With PBE0, we obtain for cooperite (platinum(II) sulfide) (biaxially strained by +1.5% in the (001) plane) a theoretical largest eigenvalue gap in the neighborhood of the Fermi level of 2.428 eV and a theoretical HOMO-LUMO gap of 2.428 eV. Experimentally, unstrained PtS (P42/mmc) has a band gap of 0.64 eV (thermal gap). Calculations on an As_Sn^× center in As1 Cd2 Sb3 Sn2 (C2) (supercell size: 32 atoms, reference: pure elements) with DFT (PBEsol) yield an energy of formation of 0.9 eV. With DFT (PBEsol), we obtain for a Te_Sc^× center (site 2 of 2) in Sc3 Te4 (Cmmm) (28 atoms per supercell) a density of states within about 0.4 eV of the Fermi energy of 0.242 states/eV per atom. With DFT (PBEsol), we obtain for Cs1 S2 Tm1 (R-3m) a theoretical electronic band gap of 0.0 eV. Calculations on Hf1 Nb1 Si2 Ta1 W1 (Cm) with DFT (r2SCAN) yield an incompressibility of 211 GPa. With DFT (r2SCAN), we obtain for a H_i^× center in Ir3 Ti5 (P63/mcm) (supercell size: 32 atoms, reference: pure elements) an energy of formation of -0.8 eV. With HISS+SOC, we obtain for the (10-10) face of Al3 Ca3 Pt1 Sn2 (P-62m) (6.3 Å thin film) (remark: doubtful: it includes the strain energy of another functional's geometry) a surface energy per unit area of 1.0 J/m2. Calculations on a Vac_S^× center (site 2 of 3) in Be1 Cr1 La3 S7 (P63) (supercell size: 24 atoms, reference: pure elements) with hybrid DFT (HSE06) (remark: not the ground state) yield an energy of formation of 2.6 eV. With AM05, we obtain for Ni substituting for Ga in wolframite-type GaTaO4 (P2/c) (25% Ni) (remark: doubtful) a theoretical largest eigenvalue gap in the neighborhood of the Fermi level of 1.867 eV. As measured, undoped GaTaO4 (P2/c) has a band gap of 4.61 eV (powder, diffuse reflectance). Calculations on a Va_Mo^× center (site 3 of 3) in Mo3 S5 Se3 V1 (P3m1) (36 atoms per supercell) with DFT (r2SCAN) yield a density of states within about 0.4 eV of the Fermi energy of 0.245 states/eV per atom, a near-EF spin polarization of -11.69 %, a total spin magnetic moment of the cell of 2.971 Bohr magnetons and a max. atomic spin moment ms of 0.986 Bohr magnetons. Calculations on Au1 Br2 Se6 (P-1) with v2-sregTM (remark: doubtful: the average over energy may be far from the value at the Fermi level itself, and can even change the other way) yield a density of states within about 0.4 eV of the Fermi energy of 0.294 states/eV per atom. Calculations on Ga1 Mn3 Pt12 (P4/mmm) with DFT (r2SCAN) yield a density of states within about 0.4 eV of the Fermi energy of 0.632 states/eV per atom, a near-EF spin polarization of 16.06 % and a max. atomic spin moment ms of 4.001 Bohr magnetons. With WC, we obtain for P3 Pd4 Sb1 Sr2 (P-4m2) a density of states within about 0.4 eV of the Fermi energy of 0.487 states/eV per atom. With hybrid DFT (HSE06), we obtain for MnNi3 (P63/mmc) a magnetic moment per atom of 1.5 μB/atom. Experimentally, Ni0.75Mn0.25 (Pm-3m) has a saturation moment per atom of 1.02 μB (atomically ordered). Calculations on a two-dimensional crystal of bismuth sulfobromide (P21/m) (layer count 5) with rVV10 yield a directionally averaged hole effective mass (harmonic mean) of 1.714 mₑ. With PET-MAD-S 1.6 (machine-learned potential), we obtain for a Mo_Ti center (site 1 of 2) in C2 O1 Ti3 (C2/m) (substituted fraction x = 1/18) an energy of substitution of 2.3 eV. With OFR2, we obtain for ScCuAgAl3 (P63/mmc) (remark: doubtful: it includes the strain energy of another functional's geometry) a mixing energy relative to ScCu2Al3 and ScAg2Al3 in the P6/mmm structure of 22.44 meV per atom. With HSE12, we obtain for the (100) face of Ag2 Ga9 Mg3 (C2/m) (12.0 Å thin film) a theoretical electronic band gap of 0.0 eV. With r2SCAN+D3(BJ)-ATM, we obtain for a Vac_Cd^× center in Cd1 O6 Sn1 W1 (P42nm) (36 atoms per supercell) a total spin magnetic moment of the cell of 1.998 Bohr magnetons and a max. atomic spin moment ms of 0.511 Bohr magnetons. Calculations on a Cd_Ag center (site 2 of 2) in Ag6 Bi1 Mg1 (P-6m2) (substituted fraction x = 1/18) with PET-MAD-S 1.6 (machine-learned potential) yield an energy of substitution of -0.1 eV. With HSE12s, we obtain for the (010) face of Bi1 Ir1 P1 (P21/c) (9.4 Å thin film) (remark: doubtful) a WF of 4.7 eV. With DFT (PBEsol), we obtain for a sheet of Ta2CrS5Se (Cm) (1 layer) (remark: doubtful) a WF of 5.9 eV. Calculations on a P_S center (site 2 of 3) in Cr5 S8 (C2/m) (substituted fraction x = 1/16) with r2SCAN+rVV10 (remark: not the ground state; doubtful: it includes the strain energy of another functional's geometry) yield an energy of substitution of 1.9 eV. With DFT (r2SCAN), we obtain for a Vac_Si^× center in Mg2 N4 Si1 Ti1 (Pmn21) (32 atoms per supercell) an average outward movement of the atoms coordinating the defect site of 0.318 Å and a max. displacement of host atoms of 0.374 Å. With DFT (PBEsol), we obtain for the (0001) face of Pd2 Se6 Te1 (P-31m) (4.8 Å thin film) an electron affinity (EA) of 4.9 eV. Calculations on the (10-10) face of Be1 Cs4 P2 (R-3m) (5.2 Å thin film) with DFT (PBEsol) yield a surface energy per unit area of 0.2 J/m2. Calculations on a Co_Si^× center in Al1 Co1 Si1 (P21/m) (36 atoms per supercell) with DFT (r2SCAN) yield an average outward movement of the atoms coordinating the defect site of -0.062 Å and a max. displacement of host atoms of 0.214 Å. Calculations on a two-dimensional crystal of Au1 Ga1 Te2 (Ibam) (layer count 2) with rev-vdW-DF2 yield an electron affinity (EA) of 4.8 eV. Calculations on the (110) face of antifluorite lithium sulfide (8.0 Å thin film) with MACE-MPA-0 (machine-learned potential) yield a surface energy per unit area of 0.5 J/m2. With DFT (r2SCAN), we obtain for the (010) face of orthorhombic KCNS (13.1 Å thin film) a VBM depth below vacuum of 6.2 eV. Calculations on V2O3 (R-3) with DFT (PBEsol) yield a max. atomic spin moment ms of 1.327 Bohr magnetons. In the lab, V2O3 (monoclinic, C2/c) shows an ordered moment of 1.2 μB (for V, neutron diffraction). Calculations on the (010) surface of Rb2NiS2 (Immm) (10.7 Å film) with hybrid DFT (HSE06) yield an electron affinity (EA) of 3.0 eV.